Formula & Symmetry & Case & Method & Remark & Result & observed \\
\hline
Ba3GeO5 & P-43m, No. 215 & - & MACE-MPA-0 (machine-learned potential) & - & formation energy per atom -2.58 eV atom⁻¹ & - \\
AsH4Br & P4/nmm, No. 129 & - & r2SCAN+D3(BJ) & - & average electron effective mass 0.61 m0 & - \\
β′-MoO3 & - & P = 3 GPa & HSE06 & - & calculated VBM–CBM gap 3.06 eV & MoO3 (Pnma) at ambient pressure: band gap 2.9 eV (crystalline) \\
Sr3In2Cu2O5Se2 & I4/mmm, No. 139 & - & PBEsol & - & calculated smallest valence-to-conduction band gap at the same k-point 0.158 eV & - \\
MnO & Cm & at 8 GPa & PET-OMat-S (machine-learned potential) & doubtful: it relaxed to a cell whose proportions differ from the given one's by over 8% & V/N 13.4 Å³/atom & MnO (Fm-3m) at ambient pressure: volume 10.97 Å³/atom (diffraction) \\
Sr2SeI2 & R-3m, No. 166 & cell parameters taken from Sr2TeI2 & DD-RSH-CAM & - & calculated VBM–CBM gap 5.10 eV & - \\
SrPd4O8 & R-3m & - & r2SCAN & - & V/N 15.1 Å³/atom & - \\
Nb5In3 & Cmmm, No. 65 & - & PBEsol & without LO-TO splitting & highest optical phonon frequency at Γ 239 cm^-1 & - \\